Task: estimate the HSE06 result for a (010)-oriented surface of Ge2STe in Cm (d_slab = 12.1 Å).
Answer: computed smallest valence-to-conduction band gap at the same k-point 1.421 eV

Q: What does LDA give for an ultrathin sheet of rhombohedral MoS2 (4-layer)?
A: The computed smallest valence-to-conduction band gap at the same k-point is 1.513 eV.

Q: What does HSE06 give for a thin film exposing the (110) face of CsI (around 10 angstroms thick, outermost cesium swapped out for rubidium)?
A: The computed smallest valence-to-conduction band gap at the same k-point is 3.856 eV.

Measurements on bulk SnS2 (P-3m1) find a smallest direct gap of 2.88 eV (optical measurement).
Task: estimate the PBE0@PBE result for a sheet of 2H-SnS2 in P-3m1 (1 layer).
Answer: computed smallest valence-to-conduction band gap at the same k-point 3.260 eV

Task: estimate the HSE06 result for a thin film exposing the (11-20) face of Al2CaSi2 (around 8 angstroms thick, outermost calcium swapped out for strontium).
Answer: computed smallest valence-to-conduction band gap at the same k-point 1.080 eV

When bulk O2Zr (monoclinic, P21/c) is measured, the smallest direct gap is 5.3 eV (electron energy loss spectroscopy).
Task: estimate the PBE result for a (010)-oriented surface of monoclinic O2Zr in P2_1/c (d_slab = 5.2 Å).
Answer: computed smallest valence-to-conduction band gap at the same k-point 2.294 eV

Experiment gives bulk GaP (F-43m) a smallest direct gap of 2.77 eV (298 K, spectroscopic ellipsometry).
Q: What does vdW-DF-C09 give for the (110) surface of zinc-blende GaP in F-43m (5.8 Å film)?
A: The computed smallest valence-to-conduction band gap at the same k-point is 0.782 eV.

In experiments on Si (Fd-3m), the smallest direct gap is 3.4 eV (300 K).
Task: estimate the r2SCAN result for 2H-Si.
Answer: computed smallest valence-to-conduction band gap at the same k-point 1.363 eV